Relaxed structures from a DFT study of Ag on La's site in La2O3 (P-3m1)

They can include metastable forms and reference structures, such as a clean host or a free molecule. Learned potentials proposed many of the starting structures, and made any amorphous part.

A periodic cell (AgLa23O36, charge -2), relaxed in r2SCAN with forces of up to 0.18 eV/Å left:
60
Lattice="7.8705 0 -6.1266 -3.9353 6.8161 -6.1266 3.9353 6.8161 6.1266" pbc="T T T"
O 1.959 5.664 -8.341
O 5.961 5.721 -8.273
La 1.945 7.898 -7.656
La 5.989 7.956 -7.655
La 3.971 4.521 -7.622
O 3.95 9.098 -7.459
O 5.683 3.471 -6.276
O 3.896 6.54 -6.051
O -0.008 6.78 -6.148
O 6.191 10.325 -6.055
La 3.946 9.093 -4.793
La 3.993 2.23 -4.594
La 5.863 5.621 -4.643
La -1.936 5.743 -4.59
La 1.978 5.676 -4.642
La 7.89 9.101 -4.642
La -0.027 9.17 -4.647
La 6.001 12.496 -4.646
Ag 7.898 2.292 -4.351
O 5.88 7.942 -4.079
O 1.979 7.993 -4.084
O 3.979 11.346 -4.088
O 5.937 1.125 -3.921
O -0.002 4.531 -3.923
O 3.913 4.479 -3.927
O 7.851 4.552 -3.923
O -1.948 7.981 -3.921
O 7.957 11.373 -3.92
O 3.944 9.095 -2.29
O 3.956 2.224 -2.152
O 1.944 5.737 -2.227
O 5.898 5.719 -2.209
O 9.799 5.709 -2.151
O 7.852 9.041 -2.226
O 0.043 9.091 -2.219
O 2.041 12.511 -2.232
O 0.015 2.275 -2.135
La 2.009 7.978 -1.559
La 5.881 7.98 -1.561
La 3.948 11.332 -1.565
La 1.949 1.13 -1.452
La 3.909 4.546 -1.5
La 7.848 4.619 -1.53
La 9.856 7.996 -1.452
La 0.026 11.403 -1.499
La 0.034 4.523 -1.449
O 2.141 3.588 -0.147
O 5.83 10.201 -0.059
O 0.075 13.406 -0.15
O 0.055 6.833 -0.024
O 3.948 6.906 -0.048
O 7.868 6.857 -0.02
O 2.043 10.184 -0.045
O 5.694 3.599 0.069
La 1.919 5.679 1.537
La 5.906 5.688 1.482
La 3.946 9.091 1.503
O 3.902 4.613 2.199
O 2 7.956 2.206
O 5.912 7.979 2.196

A periodic cell (AgLa23O36, charge -4), relaxed in r2SCAN:
60
Lattice="7.8705 0 -6.1266 -3.9353 6.8161 -6.1266 3.9353 6.8161 6.1266" pbc="T T T"
O 2 5.589 -8.429
O 5.902 5.665 -8.159
La 1.986 7.838 -7.762
La 5.997 7.997 -7.801
La 3.919 4.474 -7.635
O 3.925 9.063 -7.137
O 0.152 6.631 -6.319
O 5.577 3.388 -6.221
O 3.734 6.451 -6.069
O 6.264 10.288 -6.07
La 3.916 9.11 -4.799
La 5.722 5.637 -4.696
La 7.857 9.024 -4.669
La -0.003 9.251 -4.668
La 6.017 12.432 -4.697
La 3.918 2.236 -4.588
La -1.949 5.592 -4.598
La 1.886 5.709 -4.641
O 5.827 7.919 -4.112
O 1.958 8.02 -4.092
O 3.985 11.354 -4.108
O 5.664 0.952 -3.986
Ag 8.049 2.318 -4.041
O 7.787 5.094 -4.006
O -1.369 7.612 -3.95
O -0.014 4.464 -3.85
O 3.817 4.473 -3.917
O 7.949 11.29 -3.915
O 3.934 9.089 -2.269
O 0.073 9.197 -2.26
O 5.799 5.685 -2.245
O 1.902 5.752 -2.208
O 7.825 8.992 -2.241
O 2.055 12.517 -2.228
O 3.947 2.226 -2.07
O 9.789 5.709 -2.064
O -0.003 2.259 -2.042
La 7.797 4.547 -1.697
La 5.856 7.93 -1.592
La 1.961 8.003 -1.592
La 3.976 11.342 -1.595
La 3.875 4.547 -1.518
La 0.025 11.415 -1.524
La 1.944 1.102 -1.412
La 0.034 4.532 -1.407
La 9.802 8.002 -1.416
O 0.073 7.022 -0.18
O 2.119 3.667 -0.131
O 7.707 6.873 -0.097
O 5.798 10.163 -0.051
O 0.169 13.357 -0.086
O 3.944 6.936 -0.033
O 2.062 10.174 -0.021
O 5.678 3.695 0.073
La 1.961 5.714 1.528
La 5.941 5.716 1.458
La 3.938 9.074 1.529
O 3.93 4.694 2.199
O 2.012 7.97 2.247
O 5.867 7.985 2.266

A periodic cell (AgLa23O36, charge -4, atomic moments summing to 1 μB), relaxed in r2SCAN with forces of up to 0.11 eV/Å left:
60
Lattice="7.8705 0 -6.1266 -3.9353 6.8161 -6.1266 3.9353 6.8161 6.1266" pbc="T T T"
O 1.949 5.578 -8.396
O 5.987 5.672 -8.236
La 5.928 8.009 -7.793
La 3.963 4.537 -7.675
La 1.964 7.83 -7.733
O 3.859 9.107 -7.223
O 0.097 6.635 -6.266
O 5.598 3.436 -6.237
O 3.811 6.478 -6.071
O 6.198 10.318 -6.067
La 3.936 9.114 -4.801
La 5.792 5.628 -4.689
La 1.924 5.691 -4.656
La 7.873 9.043 -4.685
La 6.038 12.491 -4.654
La 3.903 2.269 -4.595
La -1.955 5.657 -4.594
La 0.008 9.258 -4.641
Ag 8.038 2.21 -4.11
O 5.858 7.926 -4.121
O 1.975 8.003 -4.106
O 3.981 11.361 -4.109
O 5.703 1.055 -3.972
O 7.768 4.67 -3.982
O -1.616 7.798 -4.048
O 7.962 11.283 -3.951
O -0.001 4.487 -3.892
O 3.866 4.494 -3.913
O 5.853 5.711 -2.254
O 7.838 9.028 -2.255
O 3.94 9.08 -2.285
O 1.931 5.737 -2.231
O 0.103 9.112 -2.219
O 2.033 12.505 -2.207
O 3.926 2.238 -2.076
O 0.006 2.269 -2.059
O 9.757 5.769 -2.098
La 7.834 4.577 -1.588
La 1.994 7.97 -1.571
La 5.882 7.951 -1.591
La 3.94 11.325 -1.579
La 3.908 4.556 -1.501
La -0.033 11.392 -1.529
La 1.944 1.095 -1.41
La 0.054 4.543 -1.432
La 9.815 8.021 -1.426
O 2.125 3.656 -0.103
O 0.105 6.863 -0.051
O 3.977 6.928 -0.059
O 7.737 6.896 -0.078
O 0.093 13.377 -0.129
O 2.061 10.142 -0.029
O 5.811 10.168 -0.025
O 5.664 3.712 0.091
La 5.932 5.725 1.482
La 3.926 9.074 1.534
La 1.899 5.649 1.567
O 3.931 4.706 2.211
O 1.998 7.954 2.227
O 5.87 7.989 2.268

A periodic cell (AgLa47O72, charge -4), relaxed in r2SCAN:
120
Lattice="-11.8058 -6.8161 0 0 -13.6322 0 -7.8705 0 12.2532" pbc="T T T"
O -3.912 -13.617 0.006
La -9.881 -14.874 1.528
La -5.875 -14.752 1.501
La -11.822 -11.361 1.508
La -7.892 -11.425 1.467
La -3.894 -11.295 1.516
La -1.992 -7.995 1.518
La -3.877 -4.489 1.479
La -1.907 -1.023 1.534
La -9.821 -7.883 1.61
La -6.06 -7.831 1.571
La -7.903 -4.58 1.613
Ag -11.186 -18.525 1.896
O -9.863 -12.536 2.143
O -5.889 -12.463 2.147
O -7.911 -9.205 2.091
O -5.807 -5.564 2.147
O -7.836 -15.876 2.198
O -11.853 -15.834 2.241
O -2.038 -12.454 2.241
O -11.814 -9.104 2.193
O -4.032 -9.019 2.167
O -1.976 -5.694 2.189
O -3.903 -2.23 2.171
O -8.275 -6.58 2.803
O -5.866 -14.695 3.947
O -7.898 -11.348 3.932
O -13.809 -14.768 3.99
O -9.845 -14.75 3.981
O -11.832 -11.404 3.958
O -3.958 -11.306 3.97
O -13.796 -7.918 3.99
O -5.918 -7.934 3.963
O -3.945 -4.515 3.97
O -9.993 -8.062 4.087
O -7.853 -4.356 4.116
La -7.911 -9.027 4.545
La -13.787 -19.286 4.587
La -11.803 -15.887 4.584
La -13.814 -12.502 4.623
La -9.853 -12.478 4.61
La -5.915 -12.434 4.61
La -3.97 -9.053 4.64
La -9.693 -5.766 4.614
La -5.958 -5.665 4.564
La -3.953 -2.251 4.62
La -7.847 -15.788 4.668
La -11.903 -9.137 4.67
O -11.762 -18.189 4.917
O -11.804 -13.618 6.129
O -7.855 -13.55 6.121
O -3.959 -13.576 6.146
O -13.825 -10.228 6.109
O -5.966 -10.198 6.109
O -7.878 -6.849 6.092
O -3.975 -6.78 6.097
O -14.011 -16.907 6.212
O -9.866 -10.302 6.177
O -5.847 -3.306 6.153
O -9.629 -16.825 6.298
O -11.867 -7.093 6.286
La -11.806 -4.529 7.49
La -15.75 -18.125 7.642
La -13.814 -14.774 7.618
La -9.841 -14.771 7.649
La -15.768 -11.326 7.616
La -9.909 -7.977 7.63
La -13.757 -7.922 7.649
La -5.974 -7.918 7.64
La -7.897 -4.445 7.618
La -11.794 -11.398 7.677
La -7.892 -11.337 7.658
La -5.868 -1.069 7.686
O -11.841 -15.913 8.227
O -9.859 -5.664 8.186
O -13.763 -5.63 8.248
O -15.815 -15.843 8.307
O -13.808 -12.475 8.269
O -5.926 -12.441 8.339
O -11.844 -9.154 8.346
O -15.744 -9.072 8.319
O -7.903 -9.087 8.32
O -5.931 -5.638 8.25
O -7.809 -2.196 8.344
O -9.821 -12.483 8.352
O -9.893 -14.778 10.047
O -17.779 -14.697 10.048
O -13.75 -14.734 10.041
O -9.865 -7.919 10.034
O -7.91 -4.555 10.028
O -11.801 -4.516 10.035
O -15.736 -18.153 10.058
O -11.817 -11.408 10.086
O -15.776 -11.349 10.059
O -7.887 -11.33 10.144
O -17.668 -7.889 10.113
O -13.814 -7.888 10.077
La -15.777 -15.863 10.747
La -11.823 -15.897 10.708
La -17.755 -12.467 10.717
La -13.791 -12.472 10.731
La -9.877 -5.674 10.699
La -13.767 -5.627 10.728
La -17.722 -19.244 10.832
La -9.815 -12.502 10.821
La -15.743 -9.072 10.755
La -11.841 -9.086 10.769
La -7.906 -9.079 10.812
La -7.865 -2.239 10.77
O -17.516 -16.798 12.07
O -10.099 -10.032 12.143
O -8.012 -0.264 12.079
O -13.716 -16.977 12.216
O -15.7 -13.615 12.218
O -17.754 -10.28 12.207
O -13.83 -10.228 12.151
O -7.919 -6.828 12.23
O -15.76 -6.73 12.198
O -11.821 -6.726 12.191
O -9.832 -3.463 12.243

A periodic cell (AgLa23O36, charge -3, atomic moments summing to 0.5 μB), relaxed in r2SCAN with forces of up to 0.13 eV/Å left:
60
Lattice="7.8705 0 -6.1266 -3.9353 6.8161 -6.1266 3.9353 6.8161 6.1266" pbc="T T T"
O 1.953 5.634 -8.386
O 5.925 5.682 -8.238
La 5.98 7.99 -7.747
La 3.932 4.497 -7.639
La 1.918 7.841 -7.625
O 3.889 9.033 -7.319
O 5.62 3.434 -6.246
O 0.041 6.665 -6.225
O 3.794 6.471 -6.055
O 6.176 10.343 -6.075
La 3.903 9.113 -4.808
La 5.777 5.655 -4.671
La 7.865 9.069 -4.668
La 6.001 12.504 -4.662
La 4.011 2.225 -4.565
La -1.943 5.624 -4.611
La 1.937 5.661 -4.623
La -0.06 9.214 -4.629
Ag 8.027 2.337 -4.147
O 1.95 7.987 -4.099
O 5.838 7.952 -4.106
O 3.976 11.353 -4.097
O 7.759 4.744 -4.002
O -1.78 7.787 -3.995
O 5.98 1.145 -3.895
O -0.009 4.486 -3.884
O 3.88 4.468 -3.9
O 7.932 11.332 -3.929
O 7.831 9.017 -2.251
O 3.932 9.083 -2.289
O 1.93 5.729 -2.202
O 5.873 5.716 -2.203
O 9.768 5.751 -2.153
O 0.074 9.105 -2.233
O 2.027 12.505 -2.231
O 3.942 2.205 -2.105
O 0.009 2.268 -2.095
La 7.862 4.552 -1.623
La 1.99 7.97 -1.569
La 5.865 7.965 -1.579
La 3.94 11.33 -1.584
La 3.911 4.537 -1.493
La 9.829 8.003 -1.457
La -0.025 11.399 -1.545
La 1.931 1.102 -1.432
La 0.025 4.532 -1.428
O 2.128 3.601 -0.141
O 0.046 6.909 -0.088
O 3.977 6.927 -0.057
O 5.817 10.186 -0.06
O 0.061 13.382 -0.137
O 7.894 6.895 0.012
O 2.043 10.175 -0.031
O 5.681 3.618 0.081
La 1.908 5.658 1.54
La 5.924 5.705 1.466
La 3.951 9.065 1.524
O 3.932 4.673 2.176
O 1.997 7.961 2.189
O 5.915 7.984 2.223

A periodic cell (AgLa23O36, charge -3, atomic moments summing to 0.5 μB), relaxed in r2SCAN with forces of up to 0.14 eV/Å left:
60
Lattice="7.8705 0 -6.1266 -3.9353 6.8161 -6.1266 3.9353 6.8161 6.1266" pbc="T T T"
O 1.956 5.628 -8.367
O 5.94 5.703 -8.252
La 5.987 8.013 -7.732
La 3.947 4.513 -7.64
La 1.926 7.853 -7.644
O 3.891 9.037 -7.361
O 5.626 3.451 -6.246
O 0.03 6.667 -6.205
O 6.175 10.325 -6.083
O 3.821 6.487 -6.042
La 3.919 9.107 -4.809
La 5.776 5.653 -4.664
La 7.877 9.079 -4.661
La 4.018 2.227 -4.559
La -1.941 5.629 -4.624
La 1.945 5.66 -4.629
La -0.021 9.215 -4.632
La 6.01 12.527 -4.649
Ag 8.421 2.582 -4.221
O 1.966 7.981 -4.106
O 5.855 7.951 -4.105
O 3.985 11.353 -4.105
O 7.742 4.674 -4.014
O -1.852 7.82 -4.035
O 5.935 1.128 -3.877
O -0.005 4.498 -3.881
O 3.885 4.471 -3.89
O 7.939 11.341 -3.93
O 3.943 9.083 -2.297
O 1.937 5.727 -2.205
O 5.882 5.715 -2.199
O 9.757 5.791 -2.159
O 7.841 9.03 -2.245
O 0.106 9.082 -2.247
O 2.025 12.496 -2.231
O 3.93 2.217 -2.085
O 0.019 2.279 -2.086
La 7.878 4.557 -1.587
La 2.01 7.967 -1.563
La 5.883 7.968 -1.578
La 3.94 11.327 -1.585
La -0.052 11.392 -1.559
La 3.914 4.541 -1.483
La 1.93 1.091 -1.431
La 0.026 4.545 -1.43
La 9.841 8.021 -1.437
O 2.109 3.612 -0.117
O 0.067 6.905 -0.065
O 3.969 6.928 -0.052
O 5.811 10.187 -0.052
O 0.054 13.378 -0.143
O 7.882 6.89 0.006
O 2.054 10.174 -0.022
O 5.692 3.609 0.089
La 1.918 5.686 1.549
La 5.935 5.71 1.469
La 3.96 9.078 1.531
O 3.942 4.686 2.162
O 2.005 7.98 2.202
O 5.919 7.981 2.229

A periodic cell (AgLa23O36, charge -3, atomic moments summing to 0.6 μB), relaxed in r2SCAN:
60
Lattice="7.8705 0 -6.1266 -3.9353 6.8161 -6.1266 3.9353 6.8161 6.1266" pbc="T T T"
O 1.969 5.626 -8.384
O 5.928 5.683 -8.215
La 1.933 7.852 -7.671
La 5.983 7.978 -7.745
La 3.939 4.495 -7.633
O 3.906 9.062 -7.319
O 5.608 3.416 -6.234
O 0.056 6.674 -6.229
O 3.802 6.5 -6.062
O 6.201 10.308 -6.068
La 3.921 9.104 -4.816
La 5.781 5.645 -4.673
La 7.871 9.059 -4.659
La -0.035 9.208 -4.652
La 6.009 12.472 -4.666
La 3.971 2.23 -4.574
La -1.939 5.637 -4.6
La 1.928 5.676 -4.636
Ag 7.963 2.314 -4.161
O 5.846 7.94 -4.107
O 1.955 8 -4.105
O 3.982 11.349 -4.105
O 7.792 4.819 -3.982
O -1.722 7.787 -3.973
O 5.878 1.082 -3.933
O -0.008 4.487 -3.876
O 3.867 4.469 -3.917
O 7.943 11.327 -3.919
O 3.931 9.088 -2.293
O 1.921 5.736 -2.217
O 5.848 5.71 -2.226
O 7.836 9.012 -2.238
O 0.054 9.126 -2.247
O 2.039 12.506 -2.23
O 3.939 2.214 -2.097
O 0.005 2.263 -2.08
O 9.793 5.721 -2.115
La 7.831 4.587 -1.62
La 1.982 7.98 -1.582
La 5.863 7.956 -1.58
La 3.951 11.329 -1.588
La 3.896 4.543 -1.508
La 0.008 11.395 -1.527
La 1.931 1.101 -1.418
La 0.036 4.526 -1.416
La 9.826 8 -1.436
O 2.127 3.639 -0.136
O 0.063 6.931 -0.102
O 7.804 6.86 -0.051
O 5.817 10.178 -0.051
O 0.117 13.361 -0.112
O 3.952 6.92 -0.046
O 2.047 10.171 -0.04
O 5.689 3.64 0.066
La 1.935 5.686 1.537
La 5.924 5.704 1.471
La 3.945 9.074 1.53
O 3.923 4.654 2.192
O 2.002 7.964 2.222
O 5.896 7.98 2.236

A periodic cell (AgLa47O72, charge -3, atomic moments summing to 0.6 μB), relaxed in r2SCAN:
120
Lattice="-11.8058 -6.8161 0 0 -13.6322 0 -7.8705 0 12.2532" pbc="T T T"
O -11.826 -13.678 0.047
O -3.882 -13.63 0.046
O -7.895 -6.774 0.046
O -3.989 -6.766 0.011
O -1.985 -3.479 0.013
O -5.831 -3.387 0.013
Ag -11.805 -18.177 1.239
La -5.859 -14.756 1.539
La -11.815 -11.402 1.541
La -7.869 -11.359 1.522
La -5.933 -7.923 1.541
La -3.936 -4.544 1.514
La -9.845 -14.847 1.561
La -3.862 -11.331 1.56
La -1.964 -8.014 1.561
La -9.901 -7.906 1.561
La -7.924 -4.515 1.56
La -1.914 -1.102 1.563
O -9.822 -12.524 2.181
O -5.885 -12.47 2.182
O -7.901 -9.086 2.183
O -5.917 -5.656 2.202
O -1.982 -5.706 2.2
O -3.904 -2.272 2.203
O -7.81 -15.871 2.255
O -11.807 -15.84 2.302
O -2.02 -12.529 2.303
O -11.806 -9.156 2.257
O -3.992 -9.056 2.255
O -9.779 -5.711 2.301
O -13.803 -14.773 4.022
O -9.803 -14.774 4.022
O -5.846 -14.734 3.985
O -11.802 -11.425 3.986
O -7.869 -11.36 3.97
O -3.946 -11.329 4.021
O -13.754 -7.974 4.023
O -9.86 -7.977 4.023
O -5.959 -7.92 3.987
O -7.858 -4.516 4.022
O -3.935 -4.544 3.964
La -13.807 -19.332 4.641
La -11.805 -15.862 4.642
La -13.792 -12.505 4.642
La -9.825 -12.509 4.636
La -5.896 -12.48 4.637
La -7.886 -9.091 4.637
La -9.803 -5.699 4.639
La -5.9 -5.659 4.645
La -3.917 -2.285 4.646
La -7.821 -15.883 4.682
La -11.811 -9.141 4.684
La -3.977 -9.057 4.681
O -11.804 -18.175 4.831
O -11.807 -13.636 6.15
O -7.831 -13.618 6.142
O -13.789 -10.264 6.129
O -9.841 -10.263 6.142
O -5.932 -10.201 6.142
O -7.876 -6.811 6.15
O -3.957 -6.781 6.131
O -5.861 -3.403 6.13
O -15.735 -6.813 6.152
O -13.987 -16.908 6.268
O -11.811 -7.067 6.269
O -9.612 -3.29 6.269
La -11.805 -4.545 7.534
La -15.732 -18.139 7.667
La -13.781 -14.795 7.655
La -9.808 -14.792 7.665
La -15.741 -11.358 7.665
La -11.786 -11.413 7.694
La -7.869 -11.361 7.671
La -9.87 -7.964 7.667
La -13.744 -7.949 7.652
La -5.955 -7.94 7.692
La -7.885 -4.523 7.656
La -5.865 -1.094 7.693
O -15.79 -15.856 8.345
O -11.793 -15.937 8.261
O -13.785 -12.496 8.318
O -9.816 -12.509 8.332
O -5.899 -12.472 8.333
O -11.818 -9.156 8.344
O -15.733 -9.097 8.319
O -7.889 -9.099 8.331
O -13.749 -5.657 8.262
O -9.869 -5.671 8.262
O -5.895 -5.67 8.32
O -7.803 -2.251 8.346
O -15.73 -18.182 10.088
O -17.773 -14.751 10.114
O -13.705 -14.755 10.087
O -9.846 -14.773 10.088
O -15.74 -11.358 10.108
O -11.786 -11.427 10.115
O -7.868 -11.359 10.06
O -17.659 -7.902 10.115
O -13.815 -7.9 10.084
O -9.836 -7.94 10.087
O -7.892 -4.608 10.087
O -11.804 -4.544 10.074
La -11.781 -15.924 10.749
La -13.766 -5.649 10.75
La -17.721 -19.27 10.85
La -15.733 -15.871 10.774
La -17.718 -12.5 10.775
La -13.764 -12.501 10.773
La -9.793 -12.504 10.847
La -15.739 -9.075 10.773
La -11.835 -9.1 10.771
La -7.897 -9.12 10.847
La -9.866 -5.69 10.751
La -7.843 -2.293 10.775
O -17.335 -16.834 12.215
O -15.684 -13.612 12.245
O -17.719 -10.282 12.247
O -13.817 -10.183 12.246
O -10.202 -10.006 12.214
O -7.875 -0.427 12.217

The host's own cell (La2O3), relaxed in HSE06 with the lattice held:
5
Lattice="3.9353 0 0 -1.9676 3.408 0 0 0 6.1266" pbc="T T T"
O 0 0 0
La 0 2.272 1.517
O 1.968 1.136 2.17
O 0 2.272 3.957
La 1.968 1.136 4.61

A periodic cell (AgLa23O36, charge -3, net moment 1 μB), relaxed in HSE06:
60
Lattice="7.8705 0 -6.1266 -3.9353 6.8161 -6.1266 3.9353 6.8161 6.1266" pbc="T T T"
O 1.943 5.635 -8.336
O 5.954 5.666 -8.231
La 1.925 7.888 -7.677
La 5.974 7.93 -7.679
La 3.933 4.506 -7.624
O 3.938 9.078 -7.488
O 5.481 3.458 -6.209
O -0.012 6.747 -6.167
O 3.861 6.539 -6.049
O 6.174 10.279 -6.049
Ag 7.871 2.267 -4.934
La 3.937 9.078 -4.804
La 3.965 2.224 -4.574
La 5.844 5.584 -4.632
La -1.949 5.712 -4.574
La 1.961 5.674 -4.64
La 7.874 9.068 -4.64
La -0.041 9.172 -4.633
La 6.008 12.476 -4.632
O 5.865 7.913 -4.091
O 1.965 7.99 -4.093
O 3.98 11.33 -4.093
O 5.831 1.057 -3.878
O 0.002 4.514 -3.94
O 3.886 4.481 -3.901
O 7.848 4.63 -3.877
O -1.866 7.911 -3.88
O 7.942 11.331 -3.9
O 3.936 9.08 -2.299
O 0.001 2.261 -2.223
O 1.931 5.735 -2.241
O 5.886 5.712 -2.209
O 7.834 9.014 -2.24
O 0.046 9.074 -2.211
O 2.043 12.488 -2.242
O 3.907 2.221 -2.103
O 9.818 5.714 -2.105
La 1.998 7.964 -1.577
La 5.87 7.956 -1.576
La 3.941 11.316 -1.578
La 1.916 1.087 -1.463
La 0.062 4.508 -1.464
La 3.915 4.552 -1.497
La 7.846 4.6 -1.55
La 9.831 8.007 -1.464
La 0.029 11.36 -1.497
O 2.231 3.733 -0.085
O 3.957 6.9 -0.068
O 2.04 10.149 -0.067
O 5.811 10.187 -0.067
O 0.158 13.224 -0.082
O 0.059 6.822 -0.041
O 7.83 6.848 -0.041
O 5.712 3.599 0.074
La 5.912 5.677 1.487
La 3.936 9.077 1.495
La 1.92 5.663 1.554
O 3.916 4.604 2.225
O 1.985 7.95 2.187
O 5.887 7.951 2.186

A periodic cell (AgLa23O36, charge -4), relaxed in HSE06:
60
Lattice="7.8705 0 -6.1266 -3.9353 6.8161 -6.1266 3.9353 6.8161 6.1266" pbc="T T T"
O 2.004 5.581 -8.417
O 5.906 5.668 -8.163
La 1.977 7.829 -7.76
La 6.009 7.998 -7.803
La 3.928 4.472 -7.631
O 3.92 9.065 -7.118
O 0.157 6.617 -6.327
O 5.561 3.393 -6.235
O 3.727 6.431 -6.059
O 6.281 10.298 -6.059
La 3.912 9.115 -4.791
La 5.713 5.639 -4.681
La 7.858 9.03 -4.668
La -0.004 9.26 -4.65
La 6.023 12.428 -4.674
La 3.916 2.231 -4.585
La -1.942 5.595 -4.595
La 1.896 5.706 -4.645
Ag 8.052 2.318 -4.056
O 5.824 7.924 -4.108
O 1.959 8.021 -4.09
O 3.986 11.355 -4.099
O 5.647 0.939 -3.976
O 7.779 5.105 -4.001
O -0.009 4.46 -3.866
O 3.821 4.464 -3.909
O -1.342 7.602 -3.938
O 7.959 11.294 -3.908
O 3.932 9.09 -2.259
O 0.077 9.207 -2.25
O 5.791 5.686 -2.243
O 1.91 5.761 -2.219
O 7.818 8.994 -2.245
O 2.056 12.503 -2.233
O 3.945 2.219 -2.081
O -0.005 2.26 -2.052
O 9.782 5.709 -2.071
La 7.79 4.558 -1.701
La 5.851 7.932 -1.592
La 1.963 8.007 -1.591
La 3.977 11.335 -1.593
La 3.872 4.539 -1.512
La 0.018 11.424 -1.517
La 1.945 1.09 -1.443
La 0.043 4.541 -1.439
La 9.792 8.003 -1.442
O 0.089 7.035 -0.177
O 2.131 3.675 -0.146
O 7.69 6.876 -0.098
O 0.175 13.345 -0.097
O 3.949 6.938 -0.031
O 2.066 10.173 -0.017
O 5.797 10.16 -0.049
O 5.657 3.71 0.084
La 1.953 5.716 1.53
La 5.939 5.708 1.459
La 3.937 9.072 1.524
O 3.921 4.699 2.21
O 2.013 7.969 2.235
O 5.864 7.982 2.253

A periodic cell (AgLa23O36, charge -4, net moment 2 μB), relaxed in HSE06:
60
Lattice="7.8705 0 -6.1266 -3.9353 6.8161 -6.1266 3.9353 6.8161 6.1266" pbc="T T T"
O 1.956 5.568 -8.394
O 5.99 5.679 -8.242
La 5.921 8.015 -7.807
La 3.974 4.538 -7.674
La 1.966 7.815 -7.734
O 3.854 9.109 -7.209
O 5.585 3.444 -6.256
O 0.115 6.62 -6.275
O 3.811 6.46 -6.07
O 6.208 10.322 -6.062
La 3.938 9.119 -4.795
La 5.785 5.62 -4.673
La 1.936 5.691 -4.655
La 7.874 9.04 -4.68
La 3.905 2.259 -4.592
La -1.946 5.657 -4.588
La 0.008 9.274 -4.621
La 6.048 12.483 -4.639
Ag 8.027 2.207 -4.133
O -1.591 7.791 -4.05
O 5.856 7.925 -4.116
O 1.978 8.01 -4.107
O 3.978 11.363 -4.103
O 5.699 1.045 -3.966
O 7.757 4.681 -3.97
O 0.008 4.484 -3.904
O 3.867 4.482 -3.905
O 7.972 11.281 -3.948
O 7.825 9.031 -2.257
O 3.941 9.086 -2.282
O 5.847 5.713 -2.248
O 1.939 5.754 -2.236
O 0.1 9.121 -2.206
O 2.03 12.492 -2.206
O 3.933 2.234 -2.08
O 0.004 2.271 -2.065
O 9.746 5.766 -2.104
La 7.824 4.577 -1.59
La 1.999 7.982 -1.574
La 5.874 7.952 -1.59
La 3.943 11.325 -1.578
La 0.062 4.554 -1.456
La 3.904 4.556 -1.499
La 9.802 8.024 -1.451
La -0.044 11.399 -1.52
La 1.95 1.088 -1.432
O 2.139 3.667 -0.116
O 3.979 6.934 -0.059
O 7.725 6.896 -0.076
O 0.088 13.369 -0.137
O 0.116 6.858 -0.04
O 2.066 10.138 -0.021
O 5.812 10.164 -0.023
O 5.647 3.732 0.101
La 5.925 5.721 1.487
La 3.928 9.072 1.532
La 1.883 5.646 1.57
O 3.919 4.715 2.224
O 2.002 7.953 2.217
O 5.87 7.987 2.262

A periodic cell (AgLa23O36, charge -4), relaxed in HSE06 with forces of up to 0.12 eV/Å left:
60
Lattice="7.8705 0 -6.1266 -3.9353 6.8161 -6.1266 3.9353 6.8161 6.1266" pbc="T T T"
O 2.019 5.574 -8.423
O 5.924 5.692 -8.172
La 1.976 7.83 -7.788
La 5.98 8.001 -7.834
La 3.951 4.484 -7.637
O 3.91 9.082 -7.099
O 0.185 6.607 -6.346
O 5.575 3.401 -6.231
O 3.756 6.42 -6.069
O 6.277 10.301 -6.048
La 3.954 9.112 -4.789
La 5.74 5.623 -4.687
La 1.902 5.724 -4.654
La 7.875 9.041 -4.671
La 0.027 9.28 -4.666
La 6.034 12.424 -4.675
La 3.879 2.255 -4.592
La -1.933 5.623 -4.594
O 5.856 7.915 -4.119
O 1.976 8.049 -4.106
O 3.984 11.355 -4.097
O 5.531 0.899 -3.984
Ag 7.966 2.212 -4.026
O 7.786 4.943 -3.991
O -1.283 7.615 -3.954
O -0.011 4.472 -3.875
O 3.825 4.477 -3.911
O 7.982 11.297 -3.917
O 5.794 5.696 -2.275
O 3.939 9.093 -2.261
O 1.911 5.772 -2.238
O 7.831 9.004 -2.245
O 0.058 9.2 -2.228
O 2.049 12.508 -2.212
O 3.937 2.24 -2.057
O 9.761 5.699 -2.076
O -0.004 2.269 -2.044
La 7.759 4.565 -1.667
La 5.863 7.931 -1.596
La 1.97 8.012 -1.595
La 3.982 11.347 -1.597
La 3.873 4.564 -1.513
La 0.007 11.425 -1.515
La 1.943 1.102 -1.439
La 0.054 4.55 -1.44
La 9.802 8 -1.43
O 2.127 3.697 -0.124
O 7.641 6.843 -0.141
O 0.16 6.954 -0.113
O 0.13 13.361 -0.123
O 3.95 6.952 -0.043
O 2.068 10.152 -0.005
O 5.809 10.159 -0.037
O 5.65 3.774 0.068
La 1.92 5.72 1.532
La 5.933 5.726 1.475
La 3.925 9.079 1.527
O 3.909 4.695 2.22
O 2.013 7.966 2.258
O 5.853 7.994 2.27

The host's own cell (La2O3), relaxed in DD-RSH-CAM with the lattice held:
5
Lattice="3.9353 0 0 -1.9676 3.408 0 0 0 6.1266" pbc="T T T"
O 0 0 0
La 0 2.272 1.522
O 1.968 1.136 2.173
O 0 2.272 3.954
La 1.968 1.136 4.604
